Computed values

S$_{4}$SbV (P6$_{3}$/mmc), in the unit cell of SbVSe$_{4}$ by PBE+D3(BJ) => nearest-neighbor distance averaged over all atoms 2.551 Å, average nearest-neighbor distance at the 3-coordinate S site 2.551 Å
polar orthorhombic hafnia (Pca2$_{1}$), biaxial ε$_{∥}$ = +3%, (001) plane by PBEsol (remark: without LO-TO splitting) => highest-frequency Γ mode without LO–TO splitting 700 cm⁻¹ [experimental value: unstrained HfO2 (P21/c): highest zone-centre phonon 773 cm⁻¹ (Raman scattering)]